| Compound | Symmetry | System | Method | Average volume per atom [Å³/atom] | experiment |
|---|---|---|---|---|---|
| rock-salt carborundum | - | +1% biaxial strain in the (001) plane | PBE | 8.4 | unstrained SiC (24-layer polytype, R3m): volume 10.37 Å³/atom (diffraction) |
| Fe2O3 | R-3c | +0.5% biaxial strain in the (10-10) plane | PBEsol | 8.5 | unstrained Fe2O3 (C2/c): volume 10.07 Å³/atom (293 K, diffraction) |
| ordered Ge0.5Si0.5O2 | C2 | - | PET-MAD-S 1.6 (machine-learned potential) | 15.4 | - |
| PbTiO4 | Cmmm | - | PET-MAD-S 1.6 (machine-learned potential) | 12.2 | - |